{"formula": "NbZrCrN3", "sg": "I4mm", "xc": "DFT (PBE)", "volume [Å³ per atom]": 10.9}
{"formula": "HfS2 (hafnium disulfide)", "case": "2D sheet, uniaxial strain ε_yy = +0.75%, y in-plane and ⊥ shortest lattice vector", "xc": "DFT (PBE)", "ionization potential [eV]": 6.51}
{"formula": "Ni2AgInBi", "sg": "P3m1", "xc": "DFT (PBEsol)", "volume [Å³ per atom]": 17.7}
{"formula": "tetragonal Pb2ScNbO6 (lead scandium niobate)", "sg": "P4/mmm", "case": "lattice parameters set to Ca2ScNbO6 values", "xc": "r2SCAN meta-GGA", "remark": "doubtful", "mean electron mass [electron masses]": 0.46}
{"formula": "tetragonal Sr2ZrSnO6", "sg": "I4/m", "case": "uniaxial strain ε = -0.8% along [001]", "xc": "DFT (PBEsol)", "energy relative to the unstrained cell [meV/atom]": 0.812, "uniaxial stress, positive in tension [GPa]": -2.278}
{"formula": "hexagonal In2AlBC2", "sg": "P-6m2", "case": "external pressure of 2 GPa", "xc": "vdW-DF2", "density of states within about 0.2 eV of the Fermi level [states/eV per atom]": 0.272}
{"formula": "monoclinic hafnium oxide", "sg": "P21/c", "case": "external pressure of 12 GPa", "xc": "DFT (PBEsol)", "lattice constant a [Å]": 4.933, "lattice constant b [Å]": 5.148, "lattice constant c [Å]": 5.028, "density [g/cm³]": 11.06, "mean distance to the nearest neighbour [Å]": 2.030, "shortest distance from O to its first shell of neighbours [Å]": 2.002, "experimental value": "HfO2 (P21/c): a = 5.117, b = 5.175, c = 5.291 Å (on the paper's own axes); HfO2 (monoclinic, baddeleyite type, P21/c) at ambient pressure: density 10.108 g/cm³ (298 K, X-ray density)"}
{"formula": "monoclinic In2Y3Al3N8", "sg": "Cm", "xc": "DFT (PBE)", "mean electron mass [electron masses]": 0.25}
{"formula": "GeSi3O8", "sg": "Imm2", "xc": "rigid-ion Morse (force field)", "energy relative to the Cmmm order [meV/atom]": 0.183}
{"formula": "tetragonal Pt2Ni2GeSi3", "sg": "P4mm", "xc": "DFT (PBE)", "energy of formation [eV per atom]": -0.40}
{"formula": "LuInTa2O8", "sg": "P2", "case": "+3% biaxial strain in the (001) plane, other dimensions held", "xc": "DFT-LDA", "mean electron mass [electron masses]": 2.08}
{"formula": "trigonal MgZnSe2", "sg": "P3m1", "case": "(0001) biaxial strain, ε = +1.6%", "xc": "GW (G0W0 from PBEsol)", "calculated smallest direct gap [eV]": 2.671}
{"formula": "Bi2Se2Te", "case": "2D sheet, -1% in-plane biaxial strain", "xc": "DFT-LDA", "energy relative to the unstrained cell [meV/atom]": 1.637, "mean in-plane stress, positive in tension [N/m]": -0.851}
{"formula": "trigonal Ge2SbGaTe5", "sg": "P3m1", "xc": "DFT-LDA", "remark": "doubtful: it includes the strain energy of another functional's geometry", "energy of formation [eV per atom]": -0.10}
{"formula": "trigonal In3P2Sb", "sg": "P3m1", "xc": "DFT (PBEsol)", "energy of formation [eV per atom]": -0.11}
{"formula": "CrBr2", "sg": "C2/m", "case": "at 3 GPa", "xc": "rVV10", "remark": "not the ground state", "volume [Å³ per atom]": 24.4}
{"formula": "cubic Li2AgCd", "sg": "F-43m", "xc": "PET-OMat-S (machine-learned potential)", "shear modulus (Hill average) [GPa]": 7.82, "Young's modulus (Hill average) [GPa]": 22.04, "elastic constant C11 [GPa]": 41.21, "elastic constant C12 [GPa]": 39.80, "elastic constant C44 [GPa]": 22.80}
{"formula": "rock-salt CdS", "sg": "Fm-3m", "xc": "PBEsol+SOC", "remark": "doubtful: the gap is so narrow that the bands may be crossed or inverted", "calculated smallest direct gap [eV]": 1.758, "experimental value": "CdS (P63mc): band gap 2.4 eV (bulk)"}
{"formula": "ZrTiCo2Bi2", "sg": "P-4m2", "case": "on the lattice of ZrTiCo2Sb2", "xc": "r2SCAN meta-GGA", "remark": "without LO-TO splitting", "top optical phonon [cm⁻¹]": 276}
{"formula": "hexagonal HgIn", "sg": "P-6m2", "xc": "r2SCAN meta-GGA", "volume [Å³ per atom]": 25.9, "experimental value": "HgIn (R-3m): volume 24.34 Å³/atom (diffraction)"}
{"formula": "ZrSnS4", "case": "sheet, on the lattice of ZrSnSe4", "xc": "revPBE", "electron affinity [eV]": 6.19}
{"formula": "SiC", "sg": "Cm", "xc": "vdW-DF-C09", "density of states within about 0.2 eV of the Fermi level [states/eV per atom]": 0.160}
{"formula": "trigonal SnPb4C3Ge2", "sg": "P3m1", "xc": "DFT (PBE)", "density of states within about 0.2 eV of the Fermi level [states/eV per atom]": 0.389}
{"formula": "W3NbGeSi7", "sg": "I4mm", "xc": "PET-OMAD-S (machine-learned potential)", "remark": "without LO-TO splitting", "top optical phonon [cm⁻¹]": 396}
{"formula": "RuPt", "sg": "P-6m2", "case": "at 2 GPa", "xc": "DFT (PBEsol)", "volume [Å³ per atom]": 14.1}
{"formula": "CaSrSn2O6", "sg": "P4/mmm", "xc": "revPBE", "calculated band gap [eV]": 1.69}
{"formula": "NbS2 (niobium disulfide)", "case": "2D sheet", "xc": "PET-OMat-S (machine-learned potential)", "mean in-plane Young's modulus of the sheet [N/m]": 72.78}
{"formula": "ZnHgSTe", "sg": "R3m", "xc": "MACE-MPA-0 (machine-learned potential)", "shear modulus (Hill average) [GPa]": 17.11, "Young's modulus (Hill average) [GPa]": 45.57, "elastic constant C11 [GPa]": 72.62, "elastic constant C12 [GPa]": 33.24, "elastic constant C13 [GPa]": 27.67, "elastic constant C33 [GPa]": 84.75}
{"formula": "orthorhombic CrFe2", "sg": "Fmmm", "case": "(001) biaxial strain, ε = -0.5%", "xc": "DFT (PBEsol)", "lattice constant a [Å]": 2.845, "lattice constant b [Å]": 3.849, "lattice constant c [Å]": 11.82, "density [g/cm³]": 8.399, "mean distance to the nearest neighbour [Å]": 2.393, "shortest distance from Cr to its first shell of neighbours [Å]": 2.393}
{"formula": "TaNbN2", "sg": "P-6", "xc": "DFT (PBEsol)", "density of states within about 0.4 eV of the Fermi level [states/eV per atom]": 0.118}
{"formula": "InGaAl2Se6", "sg": "R3", "case": "-1% uniaxial strain along [11-20]", "xc": "DFT (PBEsol)", "remark": "doubtful: the gap is so narrow that the bands may be inverted", "mean electron mass [electron masses]": 0.05}
{"formula": "silicon-XII", "case": "(0001) biaxial strain, ε = -1%", "xc": "DFT (PBEsol)", "lattice constant a [Å]": 9.275, "lattice constant c [Å]": 5.640, "density [g/cm³]": 2.664, "mean distance to the nearest neighbour [Å]": 2.343, "shortest distance from Si to its first shell of neighbours [Å]": 2.343, "longest distance from Si to its first shell of neighbours [Å]": 2.415, "experimental value": "unstrained Si (cubic, Fd-3m): density 2.328 g/cm³ (300 K)"}